Calculations on ordered Sc0.8Al0.2N (Immm, orthorhombic) (+4.5% (001) biaxial strain) with HSE03 yield a calculated E_gap of 1.0 eV.
With PBE, we obtain for Zn2CdGa2GeO8 (Cm, monoclinic) (-1% strain applied along the [010] axis) an electron band mass of 0.16 m₀.
With PBE, we obtain for In4Ga3BN8 (Pm, monoclinic) a mean B-site bond distance (CN = 4) of 1.752 Å.
Calculations on Si2CGe (P-4m2, tetragonal) with PBE yield a density of states N(E) averaged over approximately EF ± 0.2 eV of 0.199 states/eV per atom.
Calculations on In3GaSbP3 (R3m, rhombohedral) (ε_biax = -1.5% in the (0001) plane, all other strains zero) with PET-OMAD-S (machine-learned potential) yield a min. optical phonon freq. at Γ (imag. as negative) of 45.82 cm-1.
With PBE+D3(BJ), we obtain for W2TiMoSe8 (Pmm2, orthorhombic) (external pressure of 0.5 GPa) a density of states N(E) averaged over approximately EF ± 0.4 eV of 0.319 states/eV per atom.
Calculations on KScTi2O6 (Amm2) with LDA (remark: doubtful: it includes the strain energy of another functional's geometry) yield an E_f of -3.2 eV atom⁻¹.
Calculations on AlYO3 (P3m1, trigonal) with SevenNet-l3i5 (machine-learned potential) (remark: without LO-TO splitting) yield an ω_max(Γ) of 743 cm-1.
With PBEsol, we obtain for a two-dimensional crystal of ordered ZnS0.5Se0.5 (remark: without LO-TO splitting) an ω_max(Γ) of 275 cm-1.
Calculations on CoVSe4 (Cmmm, orthorhombic) (external pressure of 2.5 GPa) with AM05 yield an atomic volume of 18 Å³ per atom.
With vdW-DF-cx, we obtain for MoSSe (P-3m1, trigonal) an E_f of -1.0 eV atom⁻¹.
Calculations on NiPdGe2 (Pmn21, orthorhombic) (ε_biax = -4.5% in the (001) plane, all other strains zero) with r²SCAN+rVV10 yield a density of states N(E) averaged over approximately EF ± 0.2 eV of 0.268 states/eV per atom.
With rev-vdW-DF2, we obtain for moncheite (PtTe2) (+2% (10-10) biaxial strain) a min. optical phonon freq. at Γ (imag. as negative) of 99.08 cm-1.
Calculations on YAl2 (Fd-3m, cubic) with r2SCAN yield a unit cell dimension a of 7.850 Å, a density ρ of 3.923 g cm⁻³, a mean distance to the closest neighbouring atom of 2.935 Å, a distance from yttrium to the closest atom in its first coordination shell of 3.255 Å and a largest Y–ligand distance in the first coordination shell of 3.399 Å. Experimentally, YAl2 (Fd-3m) has a = 7.857 Å and a density of 3.933 g/cm³ (X-ray density).
Calculations on CdCrSeTe (R3m, rhombohedral) with PET-OMat-S (machine-learned potential) yield an atomic volume of 30 Å³ per atom.
Calculations on Co2ZnSn (P4/mmm) (spins ferromagnetic) with PBE yield a magnetic moment per atom of 0.1 Bohr magnetons per atom.